Simulation summary

Compound & Space group & Theory & V/N [Å³ per atom] & measured \\
\hline
Fe$_2$PdPtTe$_8$ & C2/m, monoclinic & SevenNet-0 (machine-learned potential) & 24.4 & - \\
Ca$_3$Pt$_4$Si$_2$ & C2/m, monoclinic & SevenNet-0 (machine-learned potential) & 20.6 & - \\
CrN$_2$Ta$_2$W & P4mm, tetragonal & MACE-MPA-0 (machine-learned potential) & 11.7 & - \\
yttrium scandate (YScO$_3$) & Pmn2$_1$, orthorhombic & HSE06 & 11.6 & - \\
Bi2TaNbO8 & P2 & PBEsol & 13.1 & - \\
Pt$_2$RuSc$_3$ & P4/mmm, tetragonal & r2SCAN+SOC & 17.1 & - \\
AlBa$_4$GaIr$_2$ & Pm, monoclinic & r2SCAN & 37.5 & - \\
Cs$_2$FeH$_6$Na & P$\bar{3}$m1, trigonal & PBEsol & 18.1 & - \\
AsP$_2$Sc$_4$Se & P4/mmm, tetragonal & MACE-MPA-0 (machine-learned potential) & 19.5 & - \\
Hf$_5$Ru$_6$Ta & Immm, orthorhombic & PBEsol & 16.3 & - \\
Ag$_3$As$_2$Cs$_3$ & R$\bar{3}$m, rhombohedral & PBEsol & 31.8 & - \\
zincblende boron phosphide & - & MACE-MPA-0+D3(BJ) (machine-learned potential) & 11.3 & volume 11.68 Å³/atom (diffraction) \\